Calculated properties

Formula; Space group; Case; Theory; Remark; Result; measured
G-phase Zr6Co7Al16; -; -; DFT-r2SCAN; -; "largest site-resolved magnetic moment 0.84 Bohr magnetons; magnetization 0.20 T; abs(P(E_F)) 36 %"; -
η-Nb3Cr3C; -; -; DFT-r2SCAN; -; volume 13.6 Å³/atom; -
Ni7AlAs2(118) surface; I4/mmm, #139; no spin; DFT-r2SCAN; -; vacuum work function 4.95 eV; -
CuScSeS; P3m1, #156; -; DFT-HSE06; -; calculated band-gap energy 1.70 eV; -
Ag2Ga2Te3Se; C2, #5; -; r2SCAN+rVV10; -; net spin moment 0.00 Bohr magnetons per atom; -
ScZr3N; Pm-3m, #221; -; DFT-r2SCAN; -; "ρ 5.80 g/cc; E_compound − E_competing phases 105 meV per atom; E_coh 5.95 eV atom⁻¹; total DOS at the Fermi energy 0.89 per eV per atom"; -
Cu2CdSiTeS3; Cm, #8; -; DFT-r2SCAN; -; formation energy per atom -0.50 eV atom⁻¹; -
AcFeO3; Pm-3m; -; r2SCAN+U; -; formation energy per atom -2.84 eV atom⁻¹; -
Cd4Se3S; Pmn2_1, #31; -; GW (G₀W₀@HSE06); -; calculated band-gap energy 2.21 eV; -
BaV10O17; C2/c, #15; -; r2SCAN+U; -; calculated band-gap energy 0.84 eV; -
Sr3Ta5O15; P4/mbm, #127; -; PBEsol+DMFT at 600 K, paramagnetic; -; "m*/m_band (DMFT) 1.07; Sommerfeld constant per formula unit calculated within DMFT 8.4 mJ/(mol K²); instantaneous on-site magnetic moment m_inst (DMFT) 1.327 Bohr magnetons; DMFT persistent local moment 0.07 Bohr magnetons; paramagnetic DMFT band gap 0.0 eV"; -
digallium pentatelluride (Ga2Te5); I4/m, #87; (110) surface; r2SCAN+rVV10; -; surface energy γ 0.33 J/m^2; -
CdBeS2; Pna2_1, #33; -; r2SCAN+rVV10; -; volume 18.9 Å³/atom; -
calcium gallate (CaGa2O4); C2, #5; -; DFT-r2SCAN; -; optical dielectric constant calculated with r2SCAN 3.23; -
Ti4Os3Be; P4/mmm; (103) surface; DFT-r2SCAN; -; surface energy γ 3.06 J/m^2; -
BaSrFe4O7; Cc, #9; -; r2SCAN+U; -; "largest site-resolved magnetic moment 3.70 Bohr magnetons; magnetization 0.00 T; energy of the lowest non-ferromagnetic order relative to the ferromagnetic state -118 meV per magnetic atom"; -
VFe3Si2(10-13) surface; P-3m1, #164; -; DFT-r2SCAN; -; surface energy γ 2.34 J/m^2; -
YAP (yttrium orthoaluminate); -; (100) surface; DFT-r2SCAN; -; surface energy γ 1.68 J/m^2; -
antiperovskite Sr3SbN; -; -; DFT-HSE06; -; calculated band-gap energy 0.97 eV; band gap = 1.15 eV (powder, diffuse reflectance)
Pr3Ge2Si2; Immm, #71; -; DFT-r2SCAN; -; formation energy per atom -0.82 eV atom⁻¹; -
MgGeAsP; I2_12_12_1, #24; light: 520, lifetime: 1, gap: HSE06, bands: semilocal; a photovoltaic cell's simulation (drift-diffusion, with HSE06's gap and AMSET on r2SCAN's bands); -; "power conversion efficiency under 520 nm laser illumination 49.0 %; open-circuit voltage under 520 nm laser illumination 1.43 V; I_sc per watt of incident laser power at 520 nm 403 mA/W; fill factor (FF) under a 520 nm laser 85 %"; -
Cu3AsSe4; Pmn21; -; DFT-r2SCAN; -; O2 uptake by weight in the first reaction step 1.4 %; -
Sc2Ti2O7(331) surface; Fd-3m, #227; -; DFT-r2SCAN; perhaps lowered by a distortion; surface energy γ 1.00 J/m^2; -
BeGeP2; I-42d, #122; -; r2SCAN+rVV10; -; "ρ 3.44 g/cc; E_compound − E_competing phases -41 meV per atom; E_coh 4.10 eV atom⁻¹"; -
Ta4Cr3Os; Pmmm; no spin; DFT-r2SCAN; -; bulk elastic modulus 254 GPa; -
ThNi2Al; P6_3/mmc, #194; -; DFT-r2SCAN; -; "modulus of elasticity in shear 45 GPa; Young's modulus 120 GPa"; -
sapphire (aluminum oxide); -; -; evGW0 from r2SCAN; -; smallest direct gap from eigenvalue self-consistent GW0 9.97 eV; band gap = 9.0 eV (sapphire)
ZnGa2SiAs4(101) surface; I-42m, #121; -; DFT-r2SCAN; -; surface energy γ 0.94 J/m^2; -
Ca3Al2Ge3O12; Ia-3d, #230; -; DFT-r2SCAN; -; volume 11.1 Å³/atom; -
niobium monoxide (NbO); Pm-3m, #221; -; anisotropic Eliashberg theory in r2SCAN; -; Tc within anisotropic Migdal-Eliashberg theory at the r2SCAN level 3.2 K; superconducting temperature = 1.2 K (NaCl-related, ordered vacancies)
Ni2HfSi; Pnma, #62; -; DFT-r2SCAN; -; calculated band-gap energy 0.00 eV; -
FeTa2S6; P1, #1; -; r2SCAN+U; -; "modulus of elasticity in shear 17 GPa; Young's modulus 42 GPa"; -